Simulation summary

At the mBEEF level, Y3LaBa3O9 (R3) (remark: doubtful) shows a hole mass (harmonic mean over directions) of 1.805 m_e.

At the DFT-r2SCAN level, In5P4Sb (I-4) shows a hole mass (harmonic mean over directions) of 0.138 m_e.

At the DFT (LDA) level, AgCuLi10O8 (C2/m) (remark: doubtful) shows a hole mass (harmonic mean over directions) of 3.885 m_e.

According to DFT-r2SCAN, Ca6SeTe2S3 (C2) has a hole mass (harmonic mean over directions) of 0.435 m_e, a shear modulus (Hill average) of 34.09 GPa, a Young's modulus (Hill average) of 83.41 GPa, an energy of mixing from Ca6SeTe5 and Ca6SeS5 in the C2/m structure of 48.60 meV/atom, a Poisson's ratio (Hill average) of 0.223 and a longitudinal speed of sound in a polycrystal of 5.258 km/s.

According to DFT-r2SCAN, YScIn2N4 (P21/m) (remark: doubtful) has a hole mass (harmonic mean over directions) of 0.538 m_e.

According to DFT-r2SCAN, Al2In2BAs5 (Cm) has a hole mass (harmonic mean over directions) of 0.150 m_e.

At the rVV10 level, W2S3Te (P2/m) shows a hole mass (harmonic mean over directions) of 0.821 m_e, a shear modulus (Hill average) of 34.08 GPa, a Young's modulus (Hill average) of 84.27 GPa and a Poisson's ratio (Hill average) of 0.236.

At the DFT-PBEsol level, AgScFr2Cl6 (Fm-3m) shows a hole mass (harmonic mean over directions) of 0.856 m_e, a shear modulus (Hill average) of 11.13 GPa, a Young's modulus (Hill average) of 29.90 GPa, an elastic constant C11 of 44.37 GPa and an elastic constant C12 of 25.40 GPa.

At the DFT-r2SCAN level, a 2D sheet of MnCaCl6 (C2) (2 layers) (remark: doubtful) shows a hole mass (harmonic mean over directions) of 8.295 m_e.

According to BLYP+D3(BJ), Ga8Se3S5 (Cm) has a hole mass (harmonic mean over directions) of 0.370 m_e.

According to DFT-r2SCAN, MgGa2Se2Te2 (C2) has a hole mass (harmonic mean over directions) of 0.354 m_e, a shear modulus (Hill average) of 18.49 GPa, a Young's modulus (Hill average) of 46.95 GPa, a Poisson's ratio (Hill average) of 0.270, a longitudinal speed of sound in a polycrystal of 3.530 km/s and a transverse speed of sound in a polycrystal of 1.981 km/s.

At the DFT-PBEsol level, MgNaRbO2 (C2/c) (remark: doubtful) shows a hole mass (harmonic mean over directions) of 5.616 m_e.

According to DFT-PBEsol, ZnSiSbAs (I212121) has a hole mass (harmonic mean over directions) of 0.092 m_e, a shear modulus (Hill average) of 36.60 GPa, a Young's modulus (Hill average) of 92.28 GPa, a highest zone-centre vibration of the computed cell of 360.7 cm⁻¹, a Poisson's ratio (Hill average) of 0.261 and a longitudinal speed of sound in a polycrystal of 4.756 km/s.

According to HISS, Al4GaN2P3 (I-4m2) (remark: doubtful) has a hole mass (harmonic mean over directions) of 0.400 m_e.

According to rVV10, Zr4I4Br3Cl (P1) has a hole mass (harmonic mean over directions) of 0.933 m_e, a shear modulus (Hill average) of 15.24 GPa, a Young's modulus (Hill average) of 38.42 GPa, a highest zone-centre vibration of the computed cell of 276.6 cm⁻¹, an energy of mixing from ZrICl and ZrIBr in the Cm structure of 1.074 meV/atom and a Poisson's ratio (Hill average) of 0.261.

At the DFT-r2SCAN level, BiLaO2Se (P2_1/m) (remark: doubtful) shows a hole mass (harmonic mean over directions) of 0.998 m_e.

According to DFT-PBEsol, TaYO4 (I4_1md) has a hole mass (harmonic mean over directions) of 2.129 m_e, a shear modulus (Hill average) of 62.83 GPa, a Young's modulus (Hill average) of 169.8 GPa, an elastic constant C11 of 397.7 GPa and an elastic constant C12 of 19.02 GPa. Measurements on TaYO4 (P2/c) find a Young's modulus of 182 GPa (film, nanoindentation).

According to PBEsol+D3, ordered CdSe0.2Te0.8 (Imm2) has a hole mass (harmonic mean over directions) of 0.140 m_e.

At the DFT-PBEsol level, scheelite VLuO4 shows a hole mass (harmonic mean over directions) of 1.998 m_e.

According to HSEsol, BaMnP2S8 (P-3) has a hole mass (harmonic mean over directions) of 0.997 m_e and a largest spin moment on one atom of 3.535 μB.

According to HLE17, ordered PtSe0.125S0.875 (P1) (remark: doubtful) has a hole mass (harmonic mean over directions) of 0.871 m_e.

According to DFT-PBEsol, ordered Ba0.5Sr0.5Te (R3m) has a hole mass (harmonic mean over directions) of 0.339 m_e, a shear modulus (Hill average) of 17.49 GPa, a Young's modulus (Hill average) of 44.60 GPa, an elastic constant C11 of 50.35 GPa and an elastic constant C12 of 23.08 GPa.

According to BLYP+D3, kermesite (Sb2OS2) has a hole mass (harmonic mean over directions) of 1.027 m_e.

At the r2SCAN+D3(BJ) level, AlGaS2Se (Cmc2_1) (remark: doubtful) shows a hole mass (harmonic mean over directions) of 0.820 m_e.

At the DFT-r2SCAN level, WCa2SeO8 (P2/c) shows a hole mass (harmonic mean over directions) of 2.348 m_e.

According to DFT-r2SCAN, Ge4Sn4SeSTe6 (I4mm) has a hole mass (harmonic mean over directions) of 0.098 m_e.

According to DFT-PBEsol, AgYSe2 (P2/m) has a hole mass (harmonic mean over directions) of 0.306 m_e, a shear modulus (Hill average) of 20.05 GPa, a Young's modulus (Hill average) of 53.32 GPa, a highest zone-centre vibration of the computed cell of 206.4 cm⁻¹, a Poisson's ratio (Hill average) of 0.330 and a longitudinal speed of sound in a polycrystal of 3.669 km/s.

At the DFT (LDA) level, a sheet of WMoS2Se2 (Pmc21) (1 layer) shows a hole mass (harmonic mean over directions) of 0.507 m_e.

According to r2SCAN+rVV10, Ir3CoTi4As4 (P-43m) has a hole mass (harmonic mean over directions) of 0.491 m_e.

At the HISS level, CrGe2F6 (P-1) (remark: doubtful) shows a hole mass (harmonic mean over directions) of 3.977 m_e.

At the mTASK level, Sn4S7O (R3m) (remark: doubtful) shows a hole mass (harmonic mean over directions) of 1.151 m_e.

According to MGGAC, MoCa2O5 (C2) (remark: doubtful) has a hole mass (harmonic mean over directions) of 2.474 m_e.